DFT results

CuHf2LaO6 (P4/mmm), on the lattice of LaCuTi2O6; HSEsol; theoretical Eg (direct) 2.724 eV
ordered Ta0.25Nb0.75P (C2), -1.5% uniaxial strain along [100]; DFT-PBEsol; unit cell dimension a 4.623 Å; b 11.38 Å; unit-cell edge length c 4.690 Å; crystallographic density Dx 7.857 g cm⁻³; average nearest-neighbour interatomic distance 2.497 Å; minimum distance from Ta to its nearest neighbors 2.496 Å
AgNbO6Sr2 (Fm-3m); PBE+rVV10L; mean density of states in a window of roughly ±0.2 eV centred on EF 0.263 states/eV per atom
Al2GaSb3 (Imm2); DFT-PBEsol; lowest q = 0 optical phonon frequency ν_opt (minus sign if imaginary) 57.37 cm-1
Co2TaTi (P4/mmm); DFT-PBEsol (remark: doubtful: it includes the strain energy of another functional's geometry); formation energy -0.3 eV per atom
Ge3NaP3 (Pmc2_1), -2% biaxial strain in the (001) plane; PBE+D3; theoretical Eg (direct) 1.637 eV
Li8HfO6 (R-3); DFT-PBEsol; crystallographic density Dx 4.181 g cm⁻³; average nearest-neighbour interatomic distance 1.926 Å; unit cell dimension a 5.441 Å; unit-cell edge length c 15.33 Å; average Hf-site bond length (6 nearest neighbors) 2.093 Å
ordered In0.5Ga0.5P0.5Sb0.5 (P3m1); DFT (LDA); volume 26 Å³ per atom
ordered Sn0.75Si0.25O2 (R-3), +0.8% biaxial strain in the (0001) plane; MACE-MPA-0 (machine-learned potential); strain energy 2.122 meV atom⁻¹; mean biaxial stress (tension positive) 4.030 GPa
yttrium tantalate (YTaO4) (Cmmm); HSEsol; theoretical Eg (direct) 4.191 eV; vs measured: YTaO4 (C2/c): band gap = 5.0 eV (transmittance)
O8SiTiZr2 (I-4m2), -2% biaxial strain in the (001) plane; B3LYP; theoretical Eg 5.4 eV
ScAsSe2Te (R3m); DFT-PBE; theoretical Eg (direct) 0.335 eV
CN4Si2 (Aea2), +1% biaxial strain in the (001) plane; DFT-PBEsol (remark: doubtful); hole effective mass mh* harmonically averaged over directions 1.905 m0
titanium orthosilicate (TiSiO4) (F-43m); SevenNet-0+D3(BJ) (machine-learned potential); modulus of rigidity (Hill average) 23.83 GPa; Young's modulus (Voigt–Reuss–Hill average) 67.02 GPa; stiffness matrix element C11 139.6 GPa; stiffness matrix element C12 108.3 GPa; stiffness matrix element C44 31.60 GPa; ν_VRH 0.406
C2Ni3Ru3Sc2 (P-4m2), +2% biaxial strain in the (001) plane, other dimensions held; DFT-PBE; average nearest-neighbour interatomic distance 2.162 Å; minimum distance from Ru to its nearest neighbors 2.027 Å; longest Ru bond length in the first coordination shell 2.076 Å
tetragonal lead titanate (P4mm), -0.5% biaxial strain in the (001) plane; DFT-PBE; unit cell dimension a 3.823 Å; unit-cell edge length c 4.809 Å; crystallographic density Dx 7.161 g cm⁻³; average nearest-neighbour interatomic distance 1.991 Å; minimum distance from Pb to its nearest neighbors 2.486 Å; longest Pb bond length in the first coordination shell 2.486 Å; vs measured: unstrained PbTiO3 (P4mm): density = 7.9 g/cm³ (single crystal); unstrained PbTiO3 (tetragonal perovskite type, P4mm): a = 3.896, c = 4.136 Å
CHfNTi (Pm), -0.8% uniaxial strain along [001]; DFT-r2SCAN; volume 11 Å³ per atom
molybdenum (Mo) (P6_3/mmc); DFT-r2SCAN (remark: doubtful: it includes the strain energy of another functional's geometry); E − E_bcc 508.4 meV atom⁻¹
K5Sr2As3 (I4/mmm); DFT-PBE (remark: doubtful: the gap is so narrow that the bands may be inverted); CBM effective mass 0.12 m0
AlCr3N (Pm-3m), on the lattice of Cr3GaN; DFT-PBE; net magnetic moment μ 0.0 μB per atom
TiPt2CoSi4 (Pm), +1.5% uniaxial strain along [010], other dimensions held; MACE-MPA-0 (machine-learned potential); strain energy 1.808 meV atom⁻¹; uniaxial stress (tension positive) 2.624 GPa
ordered In0.75Ga0.25Se0.5S0.5 (R3m), +2.4% biaxial strain in the (0001) plane, other dimensions held; MACE-MPA-0+D3(BJ) (machine-learned potential); strain energy 9.920 meV atom⁻¹; mean biaxial stress (tension positive) 2.298 GPa
L10 FeNi; DFT-PBE; crystallographic density Dx 8.426 g cm⁻³; average nearest-neighbour interatomic distance 2.510 Å; unit cell dimension a 2.510 Å; unit-cell edge length c 3.583 Å; average Ni-site bond length (12 nearest neighbors) 2.518 Å; vs measured: a = 2.533, c = 3.582 Å (diffraction); FeNi (tetrataenite, P4/mmm): density = 8.275 g/cm³ (calculated from cell)
Ag3In (P-3m1), +2.4% biaxial strain in the (0001) plane; WC; mean density of states in a window of roughly ±0.2 eV centred on EF 0.292 states/eV per atom